{"formula": "orthorhombic Sr3HfTaNbO9", "sg": "Amm2", "xc": "PBEsol", "volume [Å³/atom]": 13.2}
{"formula": "rhombohedral CsLuS2", "sg": "R-3m", "xc": "PBEsol", "elastic constant C44 [GPa]": 28.99, "Poisson's ratio (Hill average)": 0.240, "longitudinal speed of sound in a polycrystal [km/s]": 3.885, "transverse speed of sound in a polycrystal [km/s]": 2.271, "elastic Debye temperature [K]": 250.8}
{"formula": "tetragonal Na2PdI2Br4", "sg": "I4/mmm", "xc": "rev-vdW-DF2", "formation energy [eV/atom]": -0.97}
{"formula": "VSnH", "sg": "P-6m2", "case": "(11-20) surface, 6.5 Å film", "xc": "revPBE", "work function [eV]": 3.78}
{"formula": "rhombohedral aluminium carbide", "case": "(11-20) slab, 8.3 Å thin film", "xc": "rev-vdW-DF2", "electron affinity [eV]": 4.00}
{"formula": "cubic In4PN3", "sg": "P-43m", "xc": "r²SCAN", "volume [Å³/atom]": 17.8}
{"formula": "corundum-type indium(III) oxide", "sg": "R-3c", "xc": "PBEsol", "calculated band gap [eV]": 1.11, "experimental value": "optical gap = 3.7 eV (corundum (α))"}
{"formula": "trigonal GeBrI", "sg": "P3m1", "case": "2D form, 2 ML", "xc": "LDA+SOC", "calculated smallest direct gap [eV]": 1.885}
{"formula": "rhombohedral InAlO3", "sg": "R3c", "xc": "SevenNet-0 (machine-learned potential)", "bulk modulus [GPa]": 161}
{"formula": "Sb2Se2Te", "sg": "R3m", "case": "sheet, 1 layer", "xc": "PBE+D3", "remark": "doubtful", "electron affinity [eV]": 4.16}
{"formula": "BaNiS2", "sg": "P4/nmm", "xc": "PET-OMat-S (machine-learned potential)", "volume [Å³/atom]": 22.0, "experimental value": "volume = 21.82 Å³/atom (diffraction)"}
{"formula": "tetragonal molybdenum digermanide", "case": "(101) slab, 9.3 Å thin film", "xc": "r²SCAN", "calculated band gap [eV]": 0.00, "experimental value": "bulk MoGe2 (phase not stated): band gap = 0 eV (metallic, no gap)"}
{"formula": "trigonal HfSTe", "sg": "P3m1", "xc": "PBE", "density of states within about 0.2 eV of the Fermi level [states/eV per atom]": 0.212, "mean Fermi velocity [10⁵ m/s]": 3.816}
{"formula": "orthorhombic MgAl3", "sg": "Cmmm", "xc": "PBEsol", "lattice constant a [Å]": 5.817, "lattice constant b [Å]": 8.196, "lattice constant c [Å]": 2.938}
{"formula": "GeO2 (germania)", "case": "(001)-oriented slab, ~7 Å thick, outermost Ge replaced by Si", "xc": "SCAN", "electron affinity [eV]": 7.00}
{"formula": "orthorhombic ordered Sn0.5Ge0.5Se", "sg": "Pmc21", "case": "2D form, 2 ML", "xc": "HSE06@PBE", "calculated smallest direct gap [eV]": 1.456}